r2SCAN+rVV10 gives Pt2ScTe4I in P3m1, #156 a volume of 28.3 Å³/atom.
LDA gives BaPdPtZn2 in I4mm, #107 a volume of 19.7 Å³/atom.
r²SCAN predicts that Li8B18O in P-3m1, #164 has a volume of 9.0 Å³/atom.
r²SCAN gives Nb6HgIn in I4/mmm, #139 a volume of 18.7 Å³/atom.
r²SCAN predicts that HfBeB in P-6m2, #187 has a volume of 11.2 Å³/atom.
r2SCAN+rVV10 gives zircon-type BVO a volume of 14.2 Å³/atom. Experimentally, it has a volume of 14.63 Å³/atom (diffraction).
r²SCAN gives samarium vanadate in I41/a, #88 a volume of 12.4 Å³/atom. Experiment gives SmVO4 (I41/amd) a volume of 13.89 Å³/atom (diffraction).
PBEsol gives CaSiN2 in I-42d a volume of 11.9 Å³/atom. Measurements on CaSiN2 (Pbca) find a volume of 12.11 Å³/atom (150 K, diffraction).
r2SCAN+rVV10 gives beta-lead(II) phosphate a volume of 13.3 Å³/atom. When Pb3(PO4)2 (C2/c) is measured, the volume is 13.72 Å³/atom (diffraction).
r²SCAN predicts that NbW3 in P4/mmm, #123 has a volume of 16.4 Å³/atom.
r2SCAN+rVV10 gives Tl2Se3(PF6)2 in P-1, #2 a volume of 17.4 Å³/atom.
r²SCAN gives CoNiSi4 in P4/mmm, #123 a volume of 12.6 Å³/atom.
r²SCAN predicts that YbNiSb in F-43m, #216 has a volume of 21.0 Å³/atom. In the lab, YbNiSb (F-43m) shows a volume of 20.23 Å³/atom (diffraction).
r2SCAN+rVV10 predicts that Ca3HgO4 in P-3m1, #164 has a volume of 15.1 Å³/atom.
r²SCAN gives Zr2Ag2Tl in I4/mmm, #139 a volume of 20.4 Å³/atom.
PBEsol gives SrAu in Pnma, #62 a volume of 28.3 Å³/atom. When SrAu (P21/m) is measured, the volume is 29.10 Å³/atom (diffraction).
r²SCAN gives LaTaTeO6 in P321, #150 a volume of 14.2 Å³/atom.
rev-vdW-DF2 predicts that Li3Al2 in R-3m, #166 has a volume of 16.0 Å³/atom.
HSE06 predicts that barium monoxide in P63/mmc, #194 has a volume of 24.7 Å³/atom.
r2SCAN+rVV10 predicts that Ruddlesden–Popper Cs2SnI2Cl2 in I4/mmm, #139 has a volume of 41.5 Å³/atom.
r2SCAN+rVV10 gives KTl2Bi in Fm-3m a volume of 32.0 Å³/atom.
r²SCAN predicts that CsInS2 in I-42d, #122 has a volume of 32.5 Å³/atom.
r2SCAN+rVV10 gives BaHSBr in R3m, #160 a volume of 29.9 Å³/atom.
r2SCAN+rVV10 predicts that Li4MoO5 in Cc, #9 has a volume of 8.6 Å³/atom. As measured, Li4MoO5 (P-1) has a volume of 8.91 Å³/atom (diffraction).
r2SCAN+D4 predicts that YGeTe3 in R-3 has a volume of 34.1 Å³/atom.
r²SCAN gives MgNb2O4 in Cm a volume of 11.2 Å³/atom.
r²SCAN predicts that SrCdSn2O6 in R3, #146 has a volume of 12.9 Å³/atom.
r2SCAN+rVV10 predicts that Sr3Ru(CN)4 in P1, #1 has a volume of 17.1 Å³/atom.
r2SCAN+rVV10 gives AgPbOBr in P4/nmm, #129 a volume of 26.4 Å³/atom.
r²SCAN gives LaAuAs2 in P21/m, #11 a volume of 22.8 Å³/atom.
r²SCAN predicts that MgNiAs in Pnma, #62 has a volume of 15.7 Å³/atom.
r²SCAN gives La6IrCu in Amm2, #38 a volume of 31.6 Å³/atom.